Simulation summary

Calculations on a neutral F interstitial in MoWO6 (space group P4mm) (32-atom cell) with HSEsol (remark: doubtful) yield a computed widest gap near the Fermi level of 1.277 eV.
Calculations on K3ReC4N4O2 (space group P-1) with optB88-vdW yield a computed widest gap near the Fermi level of 2.578 eV and a computed gap between filled and empty levels of 2.578 eV.
Calculations on a Sb substitutional on Zn (site 3 of 3) in magnesium mercury zinc sulfide Mg2HgZn3S6 (space group Cm) (on 1 of 9 sublattice sites) with HSE06 (remark: doubtful) yield a computed widest gap near the Fermi level of 1.054 eV.
Calculations on the tungsten molybdenum sulfide W3MoS8 (space group P-6m2) with rMGGAC yield a computed widest gap near the Fermi level of 0.829 eV and a computed gap between filled and empty levels of 0.829 eV. Measurements on Mo0.25W0.75S2 (alloy, P63/mmc) find a band gap of 2.27 eV (1 layer, 300 K, scanning tunnelling spectroscopy).
With HSE06, we obtain for La3MnGaS7 (space group P63) (remark: not the ground state) a computed widest gap near the Fermi level of 2.725 eV, a computed gap between filled and empty levels of 2.725 eV and a largest spin moment on one atom of 4.446 μB.
With DD-PBE0, we obtain for a neutral Ga-on-Sc antisite defect in scandium indium gallium nitride Sc2In3GaN6 (space group C2/m) (36-atom simulation cell) (remark: doubtful: the cells may differ in a second way, such as a distortion that only some of them made, so their differences needn't come from the stated change) a computed widest gap near the Fermi level of 1.296 eV and a computed gap between filled and empty levels of 1.296 eV.
Calculations on a Te substitutional on Po in Al2HgPo4 (space group I-4) (on 1 of 20 sublattice sites) with HSE06 yield a computed widest gap near the Fermi level of 0.961 eV and a computed gap between filled and empty levels of 0.961 eV.
Calculations on Si substituting for O in cubic BaZrO3 (space group Pm-3m) (16.7% Si) with mBJ yield a computed widest gap near the Fermi level of 0.530 eV and a computed gap between filled and empty levels of 0.000 eV. Experiment gives undoped BaZrO3 (cubic perovskite, Pm-3m) a band gap of 5.3 eV.